InNaSiF6 (P312)
functional: PBEsol
hole mass (harmonic mean over directions): 1.501 m_e
shear modulus (Hill average): 7.78 GPa
Young's modulus (Hill average): 21.27 GPa
elastic constant C11: 45.25 GPa
elastic constant C12: 31.36 GPa

zinc-blende GaN
functional: r2SCAN
remark: without LO-TO splitting
highest zone-center phonon: 546 cm⁻¹
expt.: highest zone-centre phonon 552 cm⁻¹

Au4Pd6LaSr (Immm)
functional: MACE-MPA-0 (machine-learned potential)
shear modulus (Hill average): 42.52 GPa
Young's modulus (Hill average): 112.3 GPa
highest zone-centre vibration of the computed cell: 203.9 cm⁻¹
energy of mixing from SrPd3Au2 and LaPd3Au2 in the P6/mmm structure: 1.215 meV/atom
Poisson's ratio (Hill average): 0.321
longitudinal speed of sound in a polycrystal: 3.761 km/s

TlIrZrMg (F-43m)
functional: SG4
elastic constant C44: 83.04 GPa
Poisson's ratio (Hill average): 0.376